Simulation summary

Task: estimate the MS-B86bl result for Mg2AsN3 (Cmc21).
Answer: average volume per atom 12.3 Å^3/atom

Q: What does MACE-MPA-0 (machine-learned potential) give for rhombohedral PbB2GeO6 (No. 148)?
A: The second-order elastic constant C44 is 40.14 GPa, the polycrystalline Poisson's ratio ν (Hill average) is 0.304, the polycrystalline longitudinal elastic wave velocity vl is 5.745 km s⁻¹, the aggregate shear-wave velocity VS is 3.050 km s⁻¹ and the Debye temperature from elastic constants is 451.3 K.

Task: estimate the LDA result for zinc-blende MgS.
Answer: calculated bandgap 3.41 eV

Task: estimate the HSE06 result for rhombohedral Sc2MoAl3 (No. 166).
Answer: compression modulus 115 GPa

Q: What does PET-MAD-S 1.6 (machine-learned potential) give for tetragonal Li5CuO2Te (No. 123)?
A: The average volume per atom is 14.4 Å^3/atom.

Task: estimate the r²SCAN+D3(BJ) result for DySBr (Pmmn).
Answer: average volume per atom 28.9 Å^3/atom

Task: estimate the HSE06 result for tetragonal ordered Zr0.5Ti0.5NiGe2 (No. 99) (under 5 GPa).
Answer: density of states within about 0.2 eV of the Fermi energy 0.424 states/eV per atom

Q: What does vdW-DF-C09 give for trigonal BaInSiH (No. 156)?
A: The calculated bandgap is 0.51 eV.

Task: estimate the r²SCAN result for monoclinic MoAs2 (No. 12) ([001] axis strained uniaxially by +1.5%).
Answer: average volume per atom 17.1 Å^3/atom
Experiment gives unstrained MoAs2 (C2) a volume of 16.77 Å³/atom (diffraction).

Q: What does r²SCAN give for orthorhombic LaYIn2S6 (No. 31)?
A: The mean La–neighbor distance (6 nearest neighbors) is 2.954 Å.

Q: What does r²SCAN+D3(BJ) give for monoclinic ordered Sn0.5Ge0.5 (No. 8)?
A: The average volume per atom is 28.3 Å^3/atom.

Q: What does GGA-PBEsol give for rhombohedral ordered Hg0.6Zn0.4S0.8Te0.2 (No. 160) (keeping the Cd3Zn2S4Te lattice)?
A: The calculated bandgap is 0.00 eV.